{"compound": "rock-salt HfC", "space_group": "Fm-3m", "method": "GGA-PBEsol", "ρ(300 K) [uOhm cm]": 13, "experiment": "resistivity 45 μΩ cm (rock salt)"}
{"compound": "fcc calcium metal", "system": "(001) in-plane biaxial strain of -1.5%", "method": "r²SCAN", "ρ(300 K) [uOhm cm]": 6, "experiment": "unstrained Ca (Fm-3m): resistivity 3.6 μΩ cm (298 K, conductivity)"}
{"compound": "Ti2InC MAX phase", "method": "GGA-PBEsol", "ρ(300 K) [uOhm cm]": 12, "experiment": "resistivity 20 μΩ cm (polycrystal, 295 K)"}
{"compound": "cubic Ba1 Zn1", "space_group": "Pm-3m", "method": "GGA-PBEsol", "remark": "doubtful", "ρ(300 K) [uOhm cm]": 24}
{"compound": "hexagonal C2 Ta1 W1", "space_group": "P-6m2", "method": "GGA-PBEsol", "ρ(300 K) [uOhm cm]": 31}
{"compound": "fluorite-type AuGa2", "system": "ε_[001] = +3%, uniaxial", "method": "GGA-PBEsol", "ρ(300 K) [uOhm cm]": 10, "experiment": "unstrained AuGa2 (Fm-3m): resistivity 13 μΩ cm (295 K, quoted from Jan et al.)"}
{"compound": "trigonal C1 N1 Nb1 Ta1", "space_group": "P3m1", "method": "r²SCAN", "ρ(300 K) [uOhm cm]": 46}
{"compound": "fluorite-type nickel disilicide", "method": "GGA-PBEsol", "ρ(300 K) [uOhm cm]": 11, "experiment": "resistivity 50 μΩ cm (295 K)"}
{"compound": "fcc iridium", "system": "(001) in-plane biaxial strain of -1.5%", "method": "GGA-PBEsol", "ρ(300 K) [uOhm cm]": 4, "experiment": "unstrained Ir (Fm-3m): resistivity 5.3 μΩ cm (293 K)"}
{"compound": "rock-salt ZrN", "space_group": "Fm-3m", "system": "-1.5% biaxial strain in the (001) plane", "method": "r²SCAN", "ρ(300 K) [uOhm cm]": 13, "experiment": "unstrained ZrN (fcc, Fm-3m): resistivity 21 μΩ cm"}
{"compound": "gamma-titanium monoaluminide", "system": "ε_[110] = +1%, uniaxial", "method": "GGA-PBEsol", "ρ(300 K) [uOhm cm]": 20, "experiment": "unstrained TiAl (phase not stated): resistivity 48.5 μΩ cm (fused sample)"}
{"compound": "tetragonal titanium diantimonide", "space_group": "I4/mcm", "system": "(001) in-plane biaxial strain of +1.5%", "method": "GGA-PBEsol", "remark": "doubtful", "ρ(300 K) [uOhm cm]": 51}